Simulation summary

Within HSE06@PBE, a sheet of CdBiSe2Cl is found to have a theoretical min. direct gap of 1.461 eV.
Hf2V3N5 [R-3m] (+0.8% biaxial strain in the (0001) plane) was studied in DFT (PBEsol), where its V/N equals 9.7 Å³ per atom.
BGaAlP3 [Imm2] was studied in PET-MAD-S 1.6 (machine-learned potential), where its Debye characteristic temperature from elastic data equals 588.9 K.
Within DFT (PBEsol), cadmium(II) telluride is found to have a V/N of 34.3 Å³ per atom. As measured, it has a volume of 34.01 Å³/atom (diffraction).